Calculated properties

[r2SCAN] trigonal GaPdLiF6 (space group P-31c, trigonal), +2% equibiaxial strain in (0001): unit-cell parameter a = 5.167 Å, unit-cell parameter c = 8.937 Å, density = 4.774 g/cm³, average nearest-neighbor distance ⟨dNN⟩ = 1.950 Å, min. Li–1NN distance = 2.017 Å, longest Li–X distance (X = first-shell neighbor) = 2.017 Å [experiment: unstrained GaPdLiF6 (P-31c): a = 5.057, c = 9.237 Å (single crystal, single-crystal four-circle diffractometry)]
[PBEsol] tetragonal hafnium germanate (space group I41/a, tetragonal), -3% equibiaxial strain in (001): unit-cell parameter a = 4.697 Å, unit-cell parameter c = 10.72 Å, density = 8.850 g/cm³, average nearest-neighbor distance ⟨dNN⟩ = 1.809 Å, min. Ge–1NN distance = 1.757 Å, longest Ge–X distance (X = first-shell neighbor) = 1.757 Å [experiment: unstrained HfGeO4 (scheelite, I41/a): a = 4.85, c = 10.5 Å]
[PBE] SnGe6Si (space group Pm): unit-cell parameter a = 7.156 Å, lattice parameter b = 4.125 Å, unit-cell parameter c = 7.163 Å, density = 4.856 g/cm³, average nearest-neighbor distance ⟨dNN⟩ = 2.490 Å, cell angle beta (conventional cell) = 109.6 °
[PBE] trigonal SnCd2Se2Te (space group P3m1, trigonal), pressure: 1.5 GPa: unit-cell parameter a = 4.190 Å, unit-cell parameter c = 10.20 Å, density = 6.734 g/cm³, average nearest-neighbor distance ⟨dNN⟩ = 2.914 Å, min. Sn–1NN distance = 2.990 Å, longest Sn–X distance (X = first-shell neighbor) = 3.095 Å
[LDA] monoclinic HfSi2N4 (space group Pm, monoclinic), -3% [010] uniaxial strain: unit-cell parameter a = 7.735 Å, lattice parameter b = 2.952 Å, unit-cell parameter c = 7.800 Å, density = 5.930 g/cm³, average nearest-neighbor distance ⟨dNN⟩ = 1.774 Å, min. Si–1NN distance = 1.697 Å
[PBEsol] monoclinic CuYSe2 (space group P21/c, monoclinic), -1.5% equibiaxial strain in (100): unit-cell parameter a = 6.572 Å, lattice parameter b = 7.117 Å, unit-cell parameter c = 6.872 Å, density = 6.448 g/cm³, average nearest-neighbor distance ⟨dNN⟩ = 2.507 Å, min. Se–1NN distance = 2.401 Å [experiment: unstrained CuYSe2 (trigonal, P-3): density = 5.57 g/cm³ (X-ray)]
[PBE] monoclinic Zn4CdMg3O8 (space group Pm, monoclinic): unit-cell parameter a = 5.317 Å, lattice parameter b = 6.697 Å, unit-cell parameter c = 5.757 Å, density = 4.656 g/cm³, average nearest-neighbor distance ⟨dNN⟩ = 2.000 Å, cell angle beta (conventional cell) = 90.04 °
[PBE] orthorhombic NbZrHf2O8 (space group Pmm2, orthorhombic), -1.5% [100] uniaxial strain: unit-cell parameter a = 3.541 Å, lattice parameter b = 3.627 Å, unit-cell parameter c = 10.43 Å, density = 8.291 g/cm³, average nearest-neighbor distance ⟨dNN⟩ = 2.057 Å, min. Nb–1NN distance = 2.032 Å
[PBEsol] monoclinic Ni2GeSi (space group P21/m, monoclinic): unit-cell parameter a = 5.181 Å, lattice parameter b = 3.412 Å, unit-cell parameter c = 5.642 Å, density = 7.264 g/cm³, average nearest-neighbor distance ⟨dNN⟩ = 2.290 Å, cell angle beta (conventional cell) = 90.08 °
[PBE] HfNb2C3 (space group C2/m), C2/m order with 44% unlike pairs: unit-cell parameter a = 10.64 Å, lattice parameter b = 3.201 Å, unit-cell parameter c = 9.075 Å, density = 9.519 g/cm³, average nearest-neighbor distance ⟨dNN⟩ = 2.243 Å, cell angle beta (conventional cell) = 115.4 °
[PBE] Zr2NiP2 (space group P63/mmc): unit-cell parameter a = 3.775 Å, unit-cell parameter c = 13.06 Å [experiment: a = 3.772, c = 12.886 Å (hexagonal Zr2NiP2 type, 300 K, powder XRD)]
[r2SCAN] monoclinic Ti2WNbO8 (space group Pm, monoclinic), -0.5% equibiaxial strain in (001): unit-cell parameter a = 4.740 Å, lattice parameter b = 2.885 Å, unit-cell parameter c = 9.580 Å, density = 6.344 g/cm³, average nearest-neighbor distance ⟨dNN⟩ = 1.948 Å, min. W–1NN distance = 1.930 Å
[LDA] trigonal Ga2InN3 (space group P3m1, trigonal): unit-cell parameter a = 3.260 Å, unit-cell parameter c = 16.09 Å, density = 6.645 g/cm³, average nearest-neighbor distance ⟨dNN⟩ = 1.964 Å
[PBEsol] MnP-type NiSi (space group Pnma), +1.2% biaxial strain in the (001) plane: unit-cell parameter a = 5.180 Å, lattice parameter b = 3.390 Å, unit-cell parameter c = 5.439 Å, density = 6.034 g/cm³, average nearest-neighbor distance ⟨dNN⟩ = 2.274 Å, min. Ni–1NN distance = 2.274 Å [experiment: NiSi (Pnma): a = 5.175, b = 3.332, c = 5.609 Å (diffraction, on the paper's own axes); unstrained NiSi (B31 (MnP type), Pnma): density = 5.86 g/cm³]
[PBEsol] rhombohedral Ga2InScO6 (space group R3, rhombohedral), +0.8% equibiaxial strain in (0001): unit-cell parameter a = 5.262 Å, unit-cell parameter c = 13.69 Å, density = 5.999 g/cm³, average nearest-neighbor distance ⟨dNN⟩ = 1.977 Å, min. Sc–1NN distance = 2.075 Å, longest Sc–X distance (X = first-shell neighbor) = 2.176 Å
[r2SCAN] TaWC2 (space group Pmm2): unit-cell parameter a = 2.857 Å, lattice parameter b = 2.979 Å, unit-cell parameter c = 5.160 Å, density = 14.70 g/cm³, average nearest-neighbor distance ⟨dNN⟩ = 2.216 Å, min. C–1NN distance = 2.195 Å
[PBEsol] tetragonal Cu2La2SrO6 (space group I4/mmm, tetragonal): unit-cell parameter a = 3.826 Å, unit-cell parameter c = 19.69 Å, density = 6.780 g/cm³, average nearest-neighbor distance ⟨dNN⟩ = 2.116 Å, min. O–1NN distance = 1.913 Å, longest O–X distance (X = first-shell neighbor) = 2.302 Å [experiment: a = 3.865 Å (tetragonal)]
[PBEsol] WP (space group P-6m2): unit-cell parameter a = 3.210 Å, unit-cell parameter c = 3.193 Å, density = 12.52 g/cm³, average nearest-neighbor distance ⟨dNN⟩ = 2.446 Å, d_min(W–any atom) = 2.446 Å [experiment: WP (MnP-type, Pnma): density = 12.3 g/cm³]
[PBE] monoclinic Cd3Cu6FeLa2 (space group P2/m, monoclinic): unit-cell parameter a = 5.337 Å, lattice parameter b = 4.303 Å, unit-cell parameter c = 9.783 Å, cell angle beta (conventional cell) = 92.40 °
[LDA] tetragonal Ti3Ag2La2O10 (space group I4/mmm, tetragonal), pressure: 7.5 GPa: unit-cell parameter a = 3.758 Å, unit-cell parameter c = 27.18 Å, density = 6.895 g/cm³, average nearest-neighbor distance ⟨dNN⟩ = 1.957 Å, min. O–1NN distance = 1.722 Å, longest O–X distance (X = first-shell neighbor) = 1.934 Å [experiment: Ti3Ag2La2O10 (I4/mmm) at ambient pressure: a = 3.825, c = 28.884 Å (diffraction)]
[PBE] Sc6InSnC2 (space group Fm-3m): unit-cell parameter a = 9.072 Å, density = 4.691 g/cm³, average nearest-neighbor distance ⟨dNN⟩ = 2.456 Å, min. Sc–1NN distance = 2.268 Å, longest Sc–X distance (X = first-shell neighbor) = 2.268 Å
[PBEsol] tetragonal TiZrSe4 (space group P-4m2, tetragonal), pressure: 2 GPa: unit-cell parameter a = 4.471 Å, unit-cell parameter c = 6.454 Å, density = 5.857 g/cm³, average nearest-neighbor distance ⟨dNN⟩ = 2.602 Å, min. Ti–1NN distance = 2.570 Å, longest Ti–X distance (X = first-shell neighbor) = 2.570 Å
[PBEsol] tetragonal NiMnNa2O4 (space group I-4m2, tetragonal): unit-cell parameter a = 4.287 Å, unit-cell parameter c = 8.521 Å, density = 4.742 g/cm³, average nearest-neighbor distance ⟨dNN⟩ = 1.935 Å, min. Ni–1NN distance = 1.869 Å, longest Ni–X distance (X = first-shell neighbor) = 1.869 Å
[PBE] orthorhombic Li8SiGeO8 (space group Amm2, orthorhombic), -0.5% [010] uniaxial strain: unit-cell parameter a = 6.031 Å, lattice parameter b = 7.697 Å, unit-cell parameter c = 7.380 Å, density = 2.755 g/cm³, average nearest-neighbor distance ⟨dNN⟩ = 1.822 Å, min. Ge–1NN distance = 1.779 Å
[PBEsol] rhombohedral SnMgCSe (space group R3m, rhombohedral), -0.8% [11-20] uniaxial strain: unit-cell parameter a = 3.850 Å, unit-cell parameter c = 20.25 Å, density = 4.510 g/cm³, average nearest-neighbor distance ⟨dNN⟩ = 2.246 Å, min. Sn–1NN distance = 2.016 Å, longest Sn–X distance (X = first-shell neighbor) = 2.016 Å
[PBE] K2NiAs2 (space group Cmcm): unit-cell parameter a = 6.668 Å, lattice parameter b = 14.13 Å, unit-cell parameter c = 5.808 Å, density = 3.481 g/cm³, average nearest-neighbor distance ⟨dNN⟩ = 2.757 Å [experiment: a = 6.606, b = 13.867, c = 5.745 Å (diffraction, on the paper's own axes)]
[PBEsol] orthorhombic CuAgO (space group Cmme, orthorhombic), pressure: 2.5 GPa: unit-cell parameter a = 5.973 Å, density = 7.596 g/cm³, average nearest-neighbor distance ⟨dNN⟩ = 1.913 Å, min. O–1NN distance = 1.811 Å, longest O–X distance (X = first-shell neighbor) = 1.811 Å, volumetric strain = -6.714 %
[PBEsol] monoclinic Mo2WN3 (space group C2/m, monoclinic), +2.4% [001] uniaxial strain: unit-cell parameter a = 14.62 Å, lattice parameter b = 2.808 Å, unit-cell parameter c = 5.812 Å, density = 11.63 g/cm³, average nearest-neighbor distance ⟨dNN⟩ = 2.169 Å, min. W–1NN distance = 2.160 Å
[PBE] rutile TiO2 (space group P42/mnm), +1% uniaxial strain along [001]: unit-cell parameter a = 4.631 Å, unit-cell parameter c = 2.997 Å, density = 4.127 g/cm³, average nearest-neighbor distance ⟨dNN⟩ = 1.968 Å, min. Ti–1NN distance = 1.968 Å, longest Ti–X distance (X = first-shell neighbor) = 1.998 Å [experiment: unstrained TiO2 (rutile, P42/mnm): a = 4.584, c = 2.953 Å, density = 4.24 g/cm³ (specific gravity of mineral)]
[PBE] orthorhombic ZrCuLiS3 (space group Cmcm, orthorhombic), +0.75% equibiaxial strain in (001): unit-cell parameter a = 3.682 Å, lattice parameter b = 12.44 Å, unit-cell parameter c = 9.755 Å, density = 3.833 g/cm³, average nearest-neighbor distance ⟨dNN⟩ = 2.418 Å, min. S–1NN distance = 2.275 Å
[r2SCAN] Pb2Sn2Se3S (space group I4/mmm), at 1.5 GPa: unit-cell parameter a = 5.998 Å, unit-cell parameter c = 12.02 Å, density = 7.074 g/cm³, average nearest-neighbor distance ⟨dNN⟩ = 2.972 Å, min. S–1NN distance = 2.925 Å, longest S–X distance (X = first-shell neighbor) = 2.999 Å
[r2SCAN] ZnCd2Hg3S3Te3 (space group Cm), -1% biaxial strain in the (001) plane: unit-cell parameter a = 7.494 Å, lattice parameter b = 13.00 Å, unit-cell parameter c = 7.557 Å, density = 6.552 g/cm³, average nearest-neighbor distance ⟨dNN⟩ = 2.533 Å, min. Te–1NN distance = 2.605 Å